With PBEsol+D3(BJ), we obtain for CsLiCdS₂ (I4̄m2) a volume of 23.4 Å³/atom.
Calculations on disodium cyanamide (C2/m) with PET-OMat-S (machine-learned potential) yield a volume of 13.4 Å³/atom.
Calculations on Sn₃PbSe₂Te₂ (Fmm2) with B3LYP yield a volume of 34.7 Å³/atom.
Experimentally, Ca2NH (Fd-3m) has a volume of 16.28 Å³/atom (293 K, diffraction). With vdW-DF-cx, we obtain for calcium nitride hydride (P3̄m1) a volume of 16.0 Å³/atom.
Calculations on ordered MgHfAs₁.₅P₀.₅ (Pm) with hybrid DFT (HSE06) yield a volume of 20.1 Å³/atom.
With PET-MAD-S 1.6 (machine-learned potential), we obtain for Pb4GeSn3 (Cmm2) (+2.4% uniaxial strain along [001]) a volume of 36.9 Å³/atom.
Calculations on MgAgVO₄ (I4̄) with PET-OMat-S (machine-learned potential) yield a volume of 16.0 Å³/atom.
Experiment gives LuTaO4 (P2/c) a volume of 11.92 Å³/atom (diffraction). Calculations on lutetium tantalate (P2/c) with hybrid DFT (HSE06) yield a volume of 12.4 Å³/atom.
With hybrid DFT (HSE06), we obtain for BaInO₃ (Pm3̄m) a volume of 14.8 Å³/atom.
With DFT-PBEsol, we obtain for ordered AgGaSe₀.₅S₀.₅Te (P1) a volume of 26.0 Å³/atom.
With DFT-PBEsol, we obtain for SrLaAgIn (F4̄3m) a volume of 29.1 Å³/atom.
With DFT-PBEsol, we obtain for LiAlPb₂O₆ (R3) a volume of 11.5 Å³/atom.
Calculations on ordered Hf₀.₅Ti₀.₅Ni₂ (F4̄3m) with DFT (r2SCAN) yield a volume of 12.9 Å³/atom.
With DFT-PBEsol, we obtain for LiCd2GaTe4 (I-42m) a volume of 31.7 Å³/atom.
With DFT (r2SCAN), we obtain for TiV₂Mn (Immm) a volume of 13.2 Å³/atom.
With DFT (LDA), we obtain for Bi2STeF2 (P3m1) a volume of 23.2 Å³/atom.
With DFT (LDA), we obtain for ordered CdSe₀.₂₅Te₀.₇₅ (P4/mmm) a volume of 24.8 Å³/atom.
Calculations on ordered ZnSe₀.₄S₀.₄Te₀.₂ (Imm2) with PET-OMAD-S+D3(BJ) (machine-learned potential) yield a volume of 21.3 Å³/atom.
In the lab, MgF2 (P42/mnm) shows a volume of 10.88 Å³/atom (diffraction). Calculations on sellaite (magnesium fluoride) with optB88-vdW yield a volume of 11.2 Å³/atom.
Calculations on ordered CdS₀.₈Se₀.₂ (I4̄) with DFT (LDA) yield a volume of 25.0 Å³/atom.
With GFN1-xTB (tight binding), we obtain for wurtzite beryllium telluride (P6₃mc) (ε_biax = -1.2% in the (0001) plane) a volume of 21.0 Å³/atom.
With DFT (r2SCAN), we obtain for ordered ZnSn₀.₅Si₀.₅As₁.₅P₀.₅ (P1) a volume of 22.6 Å³/atom.
Experiment gives unstrained LaFeGe3 (I4mm) a volume of 19.01 Å³/atom (295 K, diffraction). With SevenNet-0 (machine-learned potential), we obtain for LaFeGe₃ (I4mm) (ε_biax = -2.25% in the (001) plane) a volume of 18.7 Å³/atom.
Calculations on Cu2TlAlSeS3 (P1) with hybrid DFT (HSE06) yield a volume of 21.2 Å³/atom.
Calculations on ordered In₀.₂₅Ga₀.₇₅P₀.₇₅Sb₀.₂₅ (P3m1) with DFT (r2SCAN) yield a volume of 23.7 Å³/atom.
With hybrid DFT (HSE06), we obtain for IrPtAl₂ (P4/mmm) a volume of 13.8 Å³/atom.
Experimentally, BN (F-43m) has a volume of 5.91 Å³/atom (diffraction). Calculations on boron nitride (Fmm2) with GFN1-xTB (tight binding) yield a volume of 9.3 Å³/atom.
Calculations on AgScSO5 (C2/c) with DFT (r2SCAN) yield a volume of 13.1 Å³/atom.
Calculations on Be₂Cd₃Te₅ (I4̄m2) with DFT (r2SCAN) yield a volume of 29.8 Å³/atom.
Calculations on HfMgB₄ (P6/mmm) (superlattice, 1/1 stacking) with AM05 yield a volume of 9.7 Å³/atom.
With DFT (r2SCAN), we obtain for Ag7Cu (Fm-3m) a volume of 16.6 Å³/atom.
Calculations on In₃P₂As (Imm2) with DFT-PBEsol yield a volume of 26.3 Å³/atom.